Crystal	Space group	System	experiment	Theory	Cell volume per atom [A^3/atom]
B2 CdCa	-	-	-	r²SCAN	27.8
ZnHgS2	#186	-	-	PBEsol	22.2
rock-salt LaS	Fm-3m	-2% biaxial strain in the (001) plane	unstrained LaS (Fm-3m): volume 25.08 Å³/atom (diffraction)	PBEsol	23.6
Bi2La3Sr	#71	-	-	SevenNet-0 (machine-learned potential)	35.6
rock-salt magnesium selenide	#225	-	-	SCAN	20.3
Al2CuPt	#156	-	-	r²SCAN	14.4
SiC	P3m1	at 7.5 GPa	SiC (R3m) at ambient pressure: volume 10.36 Å³/atom (diffraction)	PBEsol	10.0
matlockite-type CaFCl	-	-	volume 17.23 Å³/atom (diffraction)	PBEsol	16.6
rock-salt zirconium monocarbide	#225	under 3 GPa	ZrC (Fm-3m) at ambient pressure: volume 12.98 Å³/atom (298 K, diffraction)	LDA	12.4
LiBC	P63/mmc	at 3 GPa	-	PW91	7.5
cubic Laves phase Pt2Ca	-	-	-	PET-OMat-S (machine-learned potential)	19.1
LaNi2Si2	I4/mmm	-	-	PBE	16.4
B11 CuTi	-	under 3 GPa	CuTi (P4/nmm) at ambient pressure: volume 14.22 Å³/atom (diffraction)	EAM (force field)	14.5
Al2PSb	#115	-1% [100] uniaxial strain	-	PBEsol	24.3
Ag2Na	#227	-	volume 20.72 Å³/atom (diffraction)	PET-OMAD-S (machine-learned potential)	20.2
Mo2Nb	#139	-	-	r²SCAN	16.4